{"formula": "Mg4SnPbO8", "sg": "F-43m, no. 216", "xc": "PBE", "birefringence (extraordinary less ordinary index)": 0.000}
{"formula": "1T-PtTe2", "case": "(10-10) surface plane, film 3.5 angstroms in thickness", "xc": "PBE", "surface energy [J/m²]": 0.2}
{"formula": "K2Na5AgSe4", "sg": "Cm, no. 8", "xc": "PBE+D3", "mean electron mass [electron masses]": 0.19}
{"formula": "Mg2SSe", "sg": "R3m", "case": "(11-20) surface, 6.1 Å film", "xc": "LDA", "mean distance to the nearest neighbour [Å]": 2.402, "distance between the film's outermost nuclei [Å]": 4.435, "shortest distance between two atoms [Å]": 2.344}
{"formula": "Si4Ge3C", "sg": "P-43m", "case": "neutral C vacancy, 64-atom cell, from the pure elements", "xc": "PBE", "remark": "doubtful: it includes the strain energy of another functional's geometry", "defect formation energy [eV]": 1.1}
{"formula": "ScInO3", "sg": "R-3, no. 148", "xc": "MACE-MPA-0 (machine-learned potential)", "bulk modulus [GPa]": 162}
{"formula": "GaAl4BAs6", "sg": "Cm, no. 8", "xc": "rev-vdW-DF2", "calculated band gap [eV]": 0.2}
{"formula": "TaNbO5", "sg": "Pm", "case": "neutral O vacancy (site 5 of 5), 28-atom cell, from the pure elements", "xc": "SevenNet-l3i5 (machine-learned potential)", "defect formation energy [eV]": 5.0}
{"formula": "NbSn2S6", "sg": "P-3m1, no. 164", "case": "substitutional Se impurity at the S site (SeS) (site 1 of 3), on 1 of 24 sublattice sites", "xc": "LDA", "remark": "doubtful: it includes the strain energy of another functional's geometry", "substitution energy [eV]": 0.4}
{"formula": "InAl2GaO6", "sg": "Cm, no. 8", "xc": "PBE", "hole mass (harmonic mean over directions) [m_e]": 3.248}
{"formula": "BeCd2SSe2", "sg": "Imm2, no. 44", "case": "(010) surface plane, film 18.4 angstroms in thickness", "xc": "HSE06@PBE", "calculated smallest direct gap [eV]": 2.047}
{"formula": "CoNiSi4", "sg": "I4_1/amd, no. 141", "xc": "PBEsol", "volume [Å³ per atom]": 13}
{"formula": "GdYN2", "sg": "P4/mmm, no. 123", "case": "(110) surface plane, film 9.8 angstroms in thickness", "xc": "LDA", "net moment [μB per atom]": 1.7}
{"formula": "In5AlGa2P3Sb5", "sg": "Pm, no. 6", "xc": "r2SCAN", "density [g/cm³]": 5.135, "mean distance to the nearest neighbour [Å]": 2.575, "lattice constant a [Å]": 7.537, "lattice constant b [Å]": 4.351, "lattice constant c [Å]": 14.43, "β of the conventional cell [°]": 99.85}
{"formula": "gamma-GaSe", "sg": "R3m", "case": "sheet, 1 layer", "xc": "rSCAN", "calculated smallest direct gap [eV]": 2.653, "expt.": "GaSe (R3m): band gap = 3.5 eV (film, doped, 1 layer, 77 K, Scanning tunnelling spectroscopy)"}
{"formula": "Sc3AlGa4S12", "sg": "R3, no. 146", "xc": "LDA", "remark": "doubtful: it includes the strain energy of another functional's geometry", "energy of formation [eV per atom]": -1.2}